DFT results

MgPbO2 (P4mm) by rev-vdW-DF2 -> cell volume per atom 18.0 Å³ per atom
argutite (GeO2) by PBE -> cell volume per atom 9.8 Å³ per atom; vs experiment: volume 9.20 Å³/atom (diffraction)
orthorhombic AsFeSn (Pmn21) by PET-OMat-S (machine-learned potential) -> cell volume per atom 18.4 Å³ per atom
GaSb by PBE -> cell volume per atom 30.0 Å³ per atom
trigonal Ga2InSb3 (P3m1) by PBEsol -> cell volume per atom 30.6 Å³ per atom
orthorhombic Co2Pd (Immm) by SevenNet-0 (machine-learned potential) (remark: doubtful: it relaxed to a cell whose proportions differ from the given one's by over 8%) -> cell volume per atom 12.8 Å³ per atom
rhombohedral S6SeSn4Te (R3m) by PBEsol -> cell volume per atom 24.7 Å³ per atom
Cd4ZnS2Se3 (Imm2) by PET-OMAD-S (machine-learned potential) -> cell volume per atom 25.4 Å³ per atom
rhombohedral ordered InP0.2As0.8 (R3m) by PBEsol -> cell volume per atom 27.7 Å³ per atom
Fe3PtPdNi (Pm) by PET-OMat-S (machine-learned potential) -> cell volume per atom 13.0 Å³ per atom
tetragonal C2TaV (P4/mmm) by PBEsol -> cell volume per atom 10.0 Å³ per atom
MgZnO2 (P4/mmm) by PBEsol -> cell volume per atom 9.5 Å³ per atom
monoclinic Cd2Pb3Te5 (C2/m) by PBE -> cell volume per atom 32.8 Å³ per atom
delta′-NbN (P63/mmc) by PBE -> cell volume per atom 10.8 Å³ per atom; vs experiment: volume 10.55 Å³/atom (diffraction)
monoclinic Al3Ga3PSb5 (Cm) by PBEsol -> cell volume per atom 27.4 Å³ per atom
Au2Pb (I41/amd) by PBE -> cell volume per atom 22.4 Å³ per atom; vs experiment: Au2Pb (Fd-3m): volume 20.75 Å³/atom (diffraction)
monoclinic MoS5SeTe2W3 (Pm) by PET-OMat-S+D3(BJ) (machine-learned potential) -> cell volume per atom 19.8 Å³ per atom
ZrSi2O6 (C222) by MACE-MPA-0 (machine-learned potential) -> cell volume per atom 17.5 Å³ per atom
trigonal Cu2InO4Sc (P-3m1) by PBE -> cell volume per atom 13.8 Å³ per atom
monoclinic ordered Si1.5Ge1.5N4 (Pm) by PET-OMAD-S (machine-learned potential) -> cell volume per atom 11.4 Å³ per atom
B2 CsI by PET-OMat-S (machine-learned potential) -> cell volume per atom 51.1 Å³ per atom; vs experiment: volume 47.62 Å³/atom (diffraction)
hexagonal diamond Si by r2SCAN -> cell volume per atom 20.1 Å³ per atom; vs experiment: Si (Fd-3m): volume 20.02 Å³/atom (diffraction)
Pd6InPb (P4/mmm) by PBE -> cell volume per atom 17.1 Å³ per atom
3C-CSi by MEAM (force field) -> cell volume per atom 10.4 Å³ per atom; vs experiment: volume 10.35 Å³/atom (diffraction)